First-principles data

Compound, Space group, Case, observed, Method, Result
lanthanum disilicate, #227, -, La2Si2O7 (P-1): volume = 13.17 Å³/atom (diffraction), r2SCAN+rVV10, volume 11.3 Å³ per atom
ordered Mg0.5Zn0.5Se, #160, -, -, LDA, E_form -0.93 eV per atom
HgCuAs, #129, at 6 gigapascals, -, PBE, electronic DOS in a window of about ±0.2 eV centered on the Fermi energy 0.323 states/eV per atom
Heusler MnCo2Sb, #225, -, -, PBE, average Fermi velocity 4.999 10⁵ m/s; maximum site-projected spin moment 3.365 μ_B
LuPtNiSi2, I4mm, -, -, PBEsol, volume 15.5 Å³ per atom
MnP-type NiSi, Pnma, -1% biaxial strain in the (001) plane, -, r2SCAN, distance from nickel to the furthest atom in its first coordination sphere 2.693 Å; strain component in the direction normal to (001) 0.880 %
cubic BTO, -, -, "band gap = 3.41 eV (thermal gap from high-temperature equilibrium conductivity (above 600 C), conductivity minimum vs PO2)", r2SCAN0, calculated band gap 4.20 eV
cubic strontium ferrate(IV), -, (110)-layered antiferromagnetic order, -, PBEsol, volume 11.1 Å³ per atom
boron nitride, -, sheet, -, HSEsol, calculated band gap 5.77 eV
Si7C, #38, -, -, PBEsol, electronic DOS in a window of about ±0.2 eV centered on the Fermi energy 0.082 states/eV per atom
Sr2NiWS6, #225, -, -, PET-OMat-S (machine-learned potential), E_form -0.85 eV per atom
ZrSiC2, #156, "38% unlike-species pairs, P3m1 ordering", -, PBEsol, volume 13.2 Å³ per atom